DFT results

tetragonal RuTaBa₂O₆ (P4/mmm, #123); optB88-vdW; volume 13.7 Å3/atom
monoclinic Ti₃SiO₈ (P2/m, #10), (001)-plane biaxial strain: -1.2%; rigid-ion Morse (force field); volume 9.8 Å3/atom
monoclinic Sn₄SSe₃ (Pm, #6); rev-vdW-DF2; volume 26.7 Å3/atom
rhombohedral Bi₂MnP₂I₂ (R-3m, #166), (0001)-plane biaxial strain: -0.5%; LDA; volume 25.4 Å3/atom
Zr3TiZn8 (R3m), +1.5% uniaxial strain along [0001]; r2SCAN; volume 16.2 Å3/atom
Ni2In-type InCu₂; PBEsol; volume 14.7 Å3/atom
cubic Ti₅SiN₈ (F-43m, #216); r2SCAN; volume 10.4 Å3/atom
orthorhombic Hf₂TiO₆ (C222, #21); SevenNet-l3i5 (machine-learned potential); volume 23.3 Å3/atom
cubic Ga₄Mn (Im-3m, #229), uniaxial [111] strain of +3%; SevenNet-0 (machine-learned potential); volume 17.8 Å3/atom
monoclinic ZnCd₂MgSe₄ (Cm, #8); r2SCAN; volume 26.6 Å3/atom
orthorhombic AgNi (Cmmm, #65); PBEsol; volume 13.7 Å3/atom
trigonal Hg₂SSe (P3m1, #156); PBEsol; volume 27.3 Å3/atom
galena (PbS) (Fm-3m, #225), uniaxial [110] strain of +3%; PET-OMAD-S (machine-learned potential); volume 25.9 Å3/atom [observed: unstrained PbS (Fm-3m): volume = 25.91 Å³/atom (150 K, diffraction)]
hexagonal WTaS₄ (P-6m2, #187), (0001)-plane biaxial strain: +3%; LDA; volume 18.3 Å3/atom
Li2Ba2Mg2O5 (P-3m1); rigid-ion Morse (force field); volume 12.6 Å3/atom
rhombohedral LaCsCl₄ (R-3m, #166), at p = 1.5 GPa; SevenNet-0 (machine-learned potential); volume 32.5 Å3/atom
monoclinic LiSbS₂ (C2/c, #15), uniaxial [010] strain of -0.8%; PBEsol; volume 19.6 Å3/atom
In3AlAs4 (Cm); PET-OMAD-S (machine-learned potential); volume 26.8 Å3/atom
hexagonal AlYO₃; PBEsol; volume 11.6 Å3/atom [observed: volume = 12.34 Å³/atom (diffraction)]
Fe2CoPd2 (I4mm); PET-OMat-S (machine-learned potential); volume 13.2 Å3/atom
Mo4SeTe7 (Pm); rVV10; volume 26.0 Å3/atom
tetragonal SnGeS₂ (P4/mmm, #123); PBEsol; volume 21.5 Å3/atom
wurtzite LiCl; WC; volume 20.9 Å3/atom [observed: LiCl (Fm-3m): volume = 17.00 Å³/atom (diffraction)]
monoclinic MgSiO₃ (Cm, #8), (100)-plane biaxial strain: -1.5%; rigid-ion Morse (force field); volume 10.0 Å3/atom [observed: unstrained MgSiO3 (Pbca): volume = 10.42 Å³/atom (diffraction)]
trigonal Sn₂LaGe₂ (P-3m1, #164); PBE; volume 27.8 Å3/atom
GePN3 (Amm2); MACE-MPA-0 (machine-learned potential); volume 12.2 Å3/atom
rhombohedral HgCdSe₂ (R3m, #160), (0001)-plane biaxial strain: -3%; PBEsol; volume 27.6 Å3/atom
K2TiMoO6 (P4/mmm); PET-OMat-S (machine-learned potential); volume 12.4 Å3/atom
rhombohedral Nb₂CSi (R-3m, #166); PET-MAD-S 1.6 (machine-learned potential); volume 14.1 Å3/atom
orthorhombic MoW₂Si₆ (C222, #21); PBE; volume 13.7 Å3/atom
trigonal NiMo₃Ti₂ (P3m1, #156), at p = 10 GPa; PET-OMAD-S (machine-learned potential); volume 14.2 Å3/atom
monoclinic Mn₄Bi₂O₁₁ (C2/m, #12); PBE+U; volume 11.5 Å3/atom